Sr11Cd6Sb12 (C2/m): theory against experiment

### Volume
| source | value | notes |
|---|---|---|
| r²SCAN+rVV10 | 32.2 Å³/atom | calculated |
| r2SCAN meta-GGA | 32.82 Å³/atom | calculated |
| measured | 32.08 Å³/atom | diffraction |